Benchmark for C20H12N4NiS8 (P-1)

Volume
- calculated, rVV10: 12.45 Å³/atom
- calculated, r²SCAN+D3(BJ): 12.44 Å³/atom
- calculated, r²SCAN+rVV10: 12.33 Å³/atom
- measured: 13.13 Å³/atom (293 K, diffraction)